Simulation summary

| Formula | Symmetry | Case | Theory | Remark | Result | observed |
|---|---|---|---|---|---|---|
| ZrAs2 | #62 | - | PET-MAD-S 1.6 (machine-learned potential) | - | atomic volume 19 A^3/atom | volume 18.87 Å³/atom (diffraction) |
| BiSb(11-20) | #160 | 6.7 Å thin film | HSE06@PBE | - | ionisation energy 4.7 eV | - |
| Hf2S | #194 | Se_S defect, substitution level 1/8 | DFT-PBE | - | substitution energy E_sub 0.8 eV | - |
| Fe7NiB4 | Amm2 | - | SevenNet-l3i5 (machine-learned potential) | - | B0 222 GPa | - |
| CdMn3Te4(10-10) | #164 | 7.3 Å thin film | DFT-r2SCAN | not the ground state | workfunction 4.9 eV | - |
| GdNi5 | #191 | - | DFT-PBEsol | - | density of states within about 0.4 eV of the Fermi energy 1.107 states/eV per atom; spin polarization near the Fermi level -21.91 %; maximum local spin moment 6.754 μ_B | - |
| beta-Ga2O3 | C2/m | (100) surface, 11.9 Å film | PBE0@PBE | - | calculated VBM–CBM gap 4.7 eV | bulk Ga2O3 (β, C2/m): optical gap 4.7 eV (single crystal, (100) face, UV transmission) |
| Ca2Al3As3 | #99 | neutral Va_Ca defect (next to 8 Al and 4 As), periodic cell with 32 atoms | DFT-PBEsol | - | average outward breathing displacement of the defect's nearest neighbours -0.160 Å; largest host-atom relaxation distance 0.278 Å | - |
| Mg2Zn3Te5 | Cm | Bi substituting for Zn (site 3 of 3), 1 in 9 | DFT-PBEsol | - | a-axis lattice constant 7.767 Å; unit-cell parameter b 4.426 Å; c-axis length 18.23 Å; ⟨dNN⟩ (dopant site, 4-fold coordination) 3.051 Å; relative change in volume per atom 3.535 % | - |
| Zr2SSe3 | #8 | 2D slab, 1 monolayer | r2SCAN+D3(BJ) | - | ionisation energy 6.1 eV | - |
| FeNiI2Br2 | - | 2D slab | DFT-HSE06 | - | magnetization M 1.0 μ_B/atom | - |
| Sc3AlN4 | C2/m | - | DFT-PBEsol | - | ΔHf -1.9 eV atom⁻¹ | - |
| Cd2ZnSeTe2 | #44 | - | PET-OMAD-S (machine-learned potential) | - | highest Gamma-point phonon wavenumber of the calculated cell 184.4 cm⁻¹ | - |
| WAlN2(11-20) | #156 | 7.5 Å thin film | DFT-PBE | - | workfunction 3.6 eV | - |
| Li3Cl2I(1 0 0) | #139 | 9.7 Å thin film | DFT (LDA) | doubtful: the cell's symmetry or starting geometry may have kept it from a lower structure | ionisation energy 5.0 eV | - |
| delta-TiN | - | neutral Va_Ti defect, supercell of 32 atoms, under nitrogen-rich conditions | DFT-r2SCAN | - | formation enthalpy -0.6 eV | - |